Simulation summary

When Si_Ga (site 1 of 2) in Ga1 Sb3 Sr3 [P2_1/c] (1 in 8) is calculated with HSE06 (remark: doubtful: it includes the strain energy of another functional's geometry), the ΔE_sub is 1.52 eV.
We ran HSE06 on the (100) surface of BaY2NiO5 [Immm] (7.5 Å film) (remark: not the ground state; doubtful: two programs disagree under PBEsol) and found that its calculated band-gap energy is 3.34 eV. Experimentally, bulk BaY2NiO5 (Immm) has a band gap of 2.3 eV (photoemission and inverse photoemission).
When C2 Hf3 N3 Zr2 (110) [I4mm] (6.8 Å film) is calculated with r2SCAN+SOC, the average DOS within approximately ±0.2 eV of the Fermi level is 0.226 states/eV per atom.
We ran r2SCAN on V_Te (q = 0) (site 1 of 2) in La8 P3 Sb1 Te4 [R-3m] (32-atom cell) and found that its average DOS within approximately ±0.4 eV of the Fermi level is 0.480 states/eV per atom.
We ran PBEsol on Br6 Cs1 Sb1 Sr1 [P312] and found that its elastic stiffness coefficient c33 is 8.43 GPa, its elastic stiffness coefficient c44 is 4.70 GPa, its νH is 0.349, its speed of sound (longitudinal, polycrystalline) is 2.007 km/s, its S-wave velocity of the polycrystalline material is 0.965 km/s and its Debye temperature from elastic constants is 92.19 K.
We ran PET-OMat-S+D3(BJ) (machine-learned potential) on Hg substituting for Al in MgAl2O4 spinel [Fd-3m] (1 in 16) and found that its ΔE_sub is 9.13 eV.
We ran r2SCAN on Ag4 Ge2 Sr1 (100) [Cmmm] (4.4 Å film) and found that its average DOS within approximately ±0.2 eV of the Fermi level is 0.392 states/eV per atom.
When At1 Na1 O6 Sr2 [Fm-3m] is calculated with r2SCAN, the heat of formation is -1.88 eV per atom.
When O_F in perovskite potassium iron trifluoride (16.7% O) is calculated with WC, the average DOS within approximately ±0.4 eV of the Fermi level is 0.510 states/eV per atom, the spin polarisation near the Fermi level is -78.36 %, the total spin moment per cell is 8.833 Bohr magnetons and the largest on-site spin moment is 3.651 Bohr magnetons.
We ran TASK on I [P2/c] and found that its calculated largest Eg near the Fermi energy is 1.109 eV and its calculated ε(lowest unoccupied) − ε(highest occupied) is 1.109 eV. As measured, I (Cmce) has a band gap of 1.3 eV.
When Fe2 Nb1 Ti3 (110) [P4/mmm] (4.1 Å film) is calculated with r2SCAN, the E_surf is 2.32 J m-2.
When Fe1 Hf2 Ta1 [Fmmm] is calculated with PBEsol (remark: doubtful: it relaxed to a cell whose proportions differ from the given one's by over 8%), the mean atomic volume is 17.2 Å3/atom.